DFT results

## C₈H₉NO₆ in P1̄, triclinic
r2SCAN+rVV10 results
cell volume per atom: 9 A^3/atom
experimental value: volume 9.61 Å³/atom (296 K, diffraction)

## CoZnSn in Cmcm, orthorhombic
r2SCAN meta-GGA results
cell volume per atom: 15 A^3/atom

## PtSnS in P213
r2SCAN meta-GGA results
cell volume per atom: 20 A^3/atom

## Eu₃OsO₇ in Cmcm, orthorhombic
r2SCAN meta-GGA results
cell volume per atom: 13 A^3/atom
experimental value: volume 13.43 Å³/atom (diffraction)

## YAg₆Ge₂ in P4/mmm, tetragonal
r2SCAN meta-GGA results
cell volume per atom: 19 A^3/atom

## Hf2MnAg in P4/mmm
r2SCAN meta-GGA results
cell volume per atom: 18 A^3/atom

## ordered ScMg₀.₅Zn₁.₅ in P3̄m1, trigonal
r2SCAN meta-GGA results
cell volume per atom: 18 A^3/atom

## C14H10N8S2 in P-1
r2SCAN+rVV10 results
cell volume per atom: 11 A^3/atom

## La₆AuIn in I4/mmm, tetragonal
r2SCAN meta-GGA results
cell volume per atom: 32 A^3/atom

## Mn₄FeCo₁₀Ge₅ in R3̄m, rhombohedral
r2SCAN meta-GGA results
cell volume per atom: 12 A^3/atom

## Zn₃SiAs₄ in Pmn2₁, orthorhombic
r2SCAN meta-GGA results
cell volume per atom: 22 A^3/atom

## VPd₄Pt₄ in I4/mmm, tetragonal
r2SCAN meta-GGA results
cell volume per atom: 15 A^3/atom

## Li₂Cu₂F₅ in P2₁/m, monoclinic
r2SCAN meta-GGA results
cell volume per atom: 11 A^3/atom

## Ca4Mg3 in R-3
r2SCAN meta-GGA results
cell volume per atom: 33 A^3/atom

## YRh₃O₆ in Cmmm, orthorhombic
r2SCAN meta-GGA results
cell volume per atom: 12 A^3/atom

## Ba₂LaZn₆ in P6/mmm, hexagonal
r2SCAN meta-GGA results
cell volume per atom: 26 A^3/atom